PET-MAD-S 1.6 (machine-learned potential) predicts that NbTi2CN2 (Immm, orthorhombic) has an atomic volume of 10.2 Å3/atom. Stillinger-Weber (force field) gives CdHgSe2 (P3m1) (-1% biaxial strain in the (0001) plane) an atomic volume of 27.6 Å3/atom. PET-OMat-S (machine-learned potential) gives MnTiSr2O6 (P4/mmm, tetragonal) (at 4 GPa) (remark: not the ground state) an atomic volume of 11.6 Å3/atom. DFT-PBEsol gives TiScN2 (P4/mmm, tetragonal) (at 10 GPa) an atomic volume of 9.8 Å3/atom. DFT-PBEsol predicts that GaInSc4N6 (Pm, monoclinic) has an atomic volume of 11.1 Å3/atom. DFT (LDA) predicts that SnTiPbBaO6 (F-43m, cubic) (+2.4% uniaxial strain along [001]) has an atomic volume of 12.8 Å3/atom. PET-OMat-S (machine-learned potential) gives Mn6SiSnC2 (P4/mmm) (+2.4% biaxial strain in the (001) plane) an atomic volume of 11.6 Å3/atom. PET-OMat-S+D3(BJ) (machine-learned potential) predicts that Ga5Sb4Bi (R3m, rhombohedral) has an atomic volume of 29.5 Å3/atom. CHGNet 0.3.0 (machine-learned potential) predicts that TaTiO4 (P-4m2, tetragonal) has an atomic volume of 10.7 Å3/atom. DFT-PBEsol gives W4TaC5 (P-6m2, hexagonal) (+4.5% biaxial strain in the (0001) plane) an atomic volume of 11.3 Å3/atom. CHGNet 0.3.0 (machine-learned potential) gives ordered Cd0.75Zn0.25Te (P-43m, cubic) an atomic volume of 34.5 Å3/atom. DFT-PBEsol predicts that Sn2NiCu4Ag (Pm, monoclinic) (+1.6% biaxial strain in the (010) plane) has an atomic volume of 14.5 Å3/atom. DFT-PBE gives ordered Sn0.5Si0.5C (P6_3mc, hexagonal) an atomic volume of 13.4 Å3/atom. RPBE predicts that WTiSi (P-62m, hexagonal) has an atomic volume of 15.5 Å3/atom. PET-MAD-S 1.6 (machine-learned potential) gives Sr2Cs5As3 (I4/mmm, tetragonal) an atomic volume of 42.1 Å3/atom. DFT-PBEsol gives PrCeH4 (R-3m, rhombohedral) an atomic volume of 13.1 Å3/atom. optB88-vdW gives ordered ZnS0.25Se0.75 (R3m, rhombohedral) an atomic volume of 22.4 Å3/atom. PBE+D3(BJ) gives SnZnO2 (I4mm, tetragonal) an atomic volume of 16.6 Å3/atom. DFT-PBE gives AlBi2ScO6 (Imm2, orthorhombic) an atomic volume of 13.1 Å3/atom. CHGNet 0.3.0 (machine-learned potential) gives TiNbSnSrO6 (F-43m, cubic) an atomic volume of 13.0 Å3/atom. Measurements on In3Co (P42/mnm) find a volume of 20.68 Å³/atom (diffraction). DFT-r2SCAN predicts that In3Co (P6_3/mmc, hexagonal) has an atomic volume of 23.6 Å3/atom. In the lab, OsS2 (Pa-3) shows a volume of 14.79 Å³/atom (diffraction). DFT-r2SCAN gives pyrite-type osmium disulfide an atomic volume of 14.9 Å3/atom. PET-OMat-S (machine-learned potential) gives D022 titanium trialuminide (I4/mmm, tetragonal) (-1.6% uniaxial strain along [110]) an atomic volume of 15.6 Å3/atom. Tersoff (force field) predicts that SiGe (P-3m1) has an atomic volume of 21.3 Å3/atom. DFT-PBEsol predicts that ordered NbAs0.5P0.5 (Pc, monoclinic) (+3% biaxial strain in the (001) plane) has an atomic volume of 16.9 Å3/atom. PET-OMAD-S (machine-learned potential) predicts that Sn4SSeTe2 (C2/m) has an atomic volume of 27.8 Å3/atom. DFT-PBEsol predicts that GaCuF4 (R-3m, rhombohedral) has an atomic volume of 10.8 Å3/atom. DFT-PBE predicts that ordered Hf0.4Zr0.6S2 (C2/m, monoclinic) has an atomic volume of 19.9 Å3/atom. r2SCAN+D3(BJ) gives Ga2S2Te (I4_1md, tetragonal) an atomic volume of 25.3 Å3/atom. PBE+D3(BJ) gives MoSeTe (P-6m2, hexagonal) an atomic volume of 21.8 Å3/atom. In the lab, Si3N4 (P63/m) shows a volume of 10.39 Å³/atom (150 K, diffraction). r2SCAN+D4 predicts that gamma-Si3N4 (Fd-3m) has an atomic volume of 8.2 Å3/atom. SevenNet-l3i5 (machine-learned potential) gives Ta2CaSrO6 (P4/mmm, tetragonal) an atomic volume of 13.2 Å3/atom.